Simulation summary

| formula | space group | case | functional | remark | largest spin moment on one atom [μB] | measured |
|---|---|---|---|---|---|---|
| cubic MnCoFe4O8 | #216 | - | r2SCAN meta-GGA | - | 4.260 | - |
| hexagonal MnZnSe2 | #187 | - | GGA-PBE | - | 4.673 | - |
| rhombohedral Ni3TeO6 | #146 | - | GGA-PBEsol | - | 1.499 | ordered moment = 2.03 μB (for Ni, neutron powder diffraction) |
| monoclinic V2Mn2O5F7 | #5 | - | r2SCAN meta-GGA | - | 3.410 | - |
| rhombohedral MnZnTe2 | #160 | - | DFT-LDA | not the ground state | 4.681 | - |
| tetragonal EuPd2Ge2 | #129 | under an applied pressure of 12 GPa | GGA-PBE | - | 6.450 | - |
| NiO8Cl2 | - | freestanding sheet | PBEsol+U | - | 1.723 | - |
| orthorhombic MgFeF4 | #65 | - | B3LYP | - | 3.732 | - |
| ilmenite-type MnNiO3 | R-3 | -0.8% biaxial strain in the (0001) plane | PBEsol+U | - | 2.895 | unstrained MnNiO3 (R-3): ordered moment = 2.2 μB (for Mn, neutron diffraction) |
| monoclinic Na2CrMnO4 | #15 | - | PBE+U | - | 3.880 | - |
| Eu3Ni6Al2 | Im-3m | - | PBE+U | - | 6.740 | - |
| rhombohedral Mg4Ni3Ge | #155 | - | GGA-PBE | - | 0.000 | - |